Calculations on In5GaP6 (P-4m2) with HSEsol yield a calculated widest gap near the Fermi level of 1.462 eV and a calculated gap between filled and empty levels of 1.462 eV. With r2SCAN, we obtain for NaCaBO3 (C2/c) a calculated widest gap near the Fermi level of 3.957 eV and a calculated gap between filled and empty levels of 3.957 eV. With HSE06@PBE, we obtain for a B-on-Be substitution in beryllium dibromide (P3121) (1-in-9 replacement) (remark: doubtful) a calculated widest gap near the Fermi level of 2.642 eV. Experiment gives MgF2 (P42/mnm) a band gap of 12.4 eV (reflectance). With r2SCAN, we obtain for sellaite (magnesium difluoride) a calculated widest gap near the Fermi level of 8.071 eV and a calculated gap between filled and empty levels of 8.071 eV. Calculations on Lu2TaNbO8 (P2) with HSE06@PBE yield a calculated widest gap near the Fermi level of 5.628 eV and a calculated gap between filled and empty levels of 5.628 eV. Experimentally, Mg0.5Zn0.5O (alloy) has a band gap of 4.5 eV (film). Calculations on a neutral O vacancy defect (next to 1 Mg and 3 Zn) in MgZnO2 (Cm) (32-atom supercell at -2% (10-10) epitaxial strain) with HSE06@PBE yield a calculated widest gap near the Fermi level of 3.147 eV and a calculated gap between filled and empty levels of 3.147 eV. With HSE06+D3(BJ), we obtain for ZnSnAsP (Cc) a calculated widest gap near the Fermi level of 1.159 eV and a calculated gap between filled and empty levels of 1.159 eV. Calculations on a neutral Hg-on-Zn antisite in HgZnS2 (P3m1) (36-atom cell) with HSE06@PBE yield a calculated widest gap near the Fermi level of 1.447 eV and a calculated gap between filled and empty levels of 1.447 eV. Measurements on undoped YCuO2 (phase not stated) find an optical gap of 3.5 eV. Calculations on a Mg-on-Cu substitution in delafossite YCuO2 (R-3m) (1-in-7 replacement) with PBEsol yield a calculated widest gap near the Fermi level of 1.788 eV and a calculated gap between filled and empty levels of 0.000 eV. Calculations on Pb4SnS2Te3 (C2/m) with PBEsol yield a calculated widest gap near the Fermi level of 0.235 eV and a calculated gap between filled and empty levels of 0.235 eV. With optB88-vdW, we obtain for a Sb-on-Ge substitution in GeSi4C5 (I-4) (1-in-4 replacement) a calculated widest gap near the Fermi level of 1.595 eV and a calculated gap between filled and empty levels of 0.000 eV. As measured, Cd5ZnO6 (alloy, Fm-3m) has a band gap of 1.09 eV (film, ARPES). With HSE03, we obtain for Cd5ZnO6 (P-3m1) a calculated widest gap near the Fermi level of 0.797 eV and a calculated gap between filled and empty levels of 0.797 eV. Calculations on a neutral W-on-Mo antisite (site 3 of 3) in WMo3SeTe7 (P3m1) (36-atom cell) with HSE06@PBE yield a calculated widest gap near the Fermi level of 0.930 eV and a calculated gap between filled and empty levels of 0.930 eV. In the lab, SiC (P63mc) shows a band gap of 2.86 eV (8H, indirect, exciton gap). With PBE+D3(BJ), we obtain for 8H-carborundum (P63mc) a calculated widest gap near the Fermi level of 1.771 eV and a calculated gap between filled and empty levels of 1.771 eV. With PBE0, we obtain for SnSiGe2 (P1) a calculated widest gap near the Fermi level of 0.919 eV and a calculated gap between filled and empty levels of 0.919 eV. With PBE, we obtain for a Cd-on-Tl substitution in a sheet of TlGaSSe (doped with 11.1% cadmium) a calculated widest gap near the Fermi level of 0.533 eV and a calculated gap between filled and empty levels of 0.000 eV. As measured, Mo0.5W0.5Se2 (monolayer, P63/mmc) has an optical gap of 1.57 eV (monolayer, 300 K, photoluminescence). Calculations on a neutral Mo-on-W antisite defect in WMoSe4 (P-6m2) (24 atoms/cell) with HSE06@PBE yield a calculated widest gap near the Fermi level of 1.236 eV and a calculated gap between filled and empty levels of 1.236 eV. Calculations on a neutral Ga-on-As antisite defect (site 1 of 6) in GaAl5As6 (P3m1) (48 atoms/cell) with PBE yield a calculated widest gap near the Fermi level of 0.212 eV and a calculated gap between filled and empty levels of 0.000 eV. Calculations on HfZr4O10 (I4/m) with PBE0 yield a calculated widest gap near the Fermi level of 5.735 eV and a calculated gap between filled and empty levels of 5.735 eV. Calculations on a neutral N self-interstitial in GeSi5N8 (Pm) (28 atoms/cell) with PBE0@PBE (remark: doubtful) yield a calculated widest gap near the Fermi level of 2.926 eV. Calculations on delafossite CuAlO2 (R-3m) with mBJ yield a calculated widest gap near the Fermi level of 2.173 eV and a calculated gap between filled and empty levels of 2.173 eV. As measured, Si0.5Ge0.5 (alloy, amorphous) has an optical gap of 1.43 eV (film, hydrogenated a-Si,Ge:H, about 50 at.% Ge, magnetron sputtered, Tauc plot). Calculations on a Bi-on-Ge substitution (site 4 of 5) in SiGe (Cm) (doped with 4% bismuth) with PBEsol yield a calculated widest gap near the Fermi level of 0.259 eV and a calculated gap between filled and empty levels of 0.000 eV. Calculations on a neutral Sn-on-Ge antisite in SnGeSi4 (Imm2) (30-atom cell) with PBE yield a calculated widest gap near the Fermi level of 0.331 eV and a calculated gap between filled and empty levels of 0.331 eV. With HSE06, we obtain for zinc-blende tin monocarbide a calculated widest gap near the Fermi level of 1.443 eV and a calculated gap between filled and empty levels of 1.443 eV. Experiment gives GaTe0.5Se0.5 (alloy, monoclinic, C2/m) a band gap of 1.8 eV (nanostructure, photoluminescence). Calculations on Cd substituting for Ga (next to 1 Ga and 3 Se) in Ga2TeSe (R3m) (1 in 14) with PBE+D3(BJ) yield a calculated widest gap near the Fermi level of 0.268 eV and a calculated gap between filled and empty levels of 0.000 eV. With LAK, we obtain for a neutral Ga-on-In antisite defect in InGaPAs (P3m1) (36 atoms/cell) a calculated widest gap near the Fermi level of 0.955 eV and a calculated gap between filled and empty levels of 0.955 eV. Experiment gives H2NiO2 (P-3m1) a band gap of 3.5 eV (powder, UV-Vis diffuse reflectance edge) and an ordered moment of 2 μB (beta, brucite type, powder, for Ni, neutron diffraction). With r2SCAN0, we obtain for beta-H2NiO2 a calculated widest gap near the Fermi level of 5.845 eV, a calculated gap between filled and empty levels of 5.845 eV and a largest spin moment on one atom of 1.771 μB. As measured, HfTiO4 (orthorhombic, Pbcn) has an optical gap of 3.42 eV (nanostructure, nanocrystalline sputtered film, allowed indirect transition, optical transmission). Calculations on a Bi-on-Ti substitution in hafnium titanate (C2/m) (doped with 16.7% bismuth) with PBE0 yield a calculated widest gap near the Fermi level of 2.062 eV, a calculated gap between filled and empty levels of 1.861 eV, a net spin moment of the cell of 1 μB and a largest spin moment on one atom of 0.225 μB. Calculations on a N-on-C substitution (4-fold site) in PbSi4C5 (I-4) (doped with 20% nitrogen) with LDA (VWN) yield a calculated widest gap near the Fermi level of 2.209 eV and a calculated gap between filled and empty levels of 0.000 eV. Calculations on a neutral Si vacancy (site 2 of 2) in SiCO4 (P2) (36-atom cell) with PBEsol yield a calculated widest gap near the Fermi level of 5.317 eV and a calculated gap between filled and empty levels of 0.281 eV. Experimentally, undoped KCl (rock-salt, Fm-3m) has a band gap of 8.5 eV (approximate). With HSE06@PBE, we obtain for a Rb-on-K substitution in muriate of potash (1-in-16 replacement) a calculated widest gap near the Fermi level of 6.566 eV and a calculated gap between filled and empty levels of 6.566 eV. Calculations on a neutral Sc interstitial in ScAl2N3 (P63mc) (48-atom cell) with PBEsol yield a calculated widest gap near the Fermi level of 1.607 eV and a calculated gap between filled and empty levels of 0.000 eV.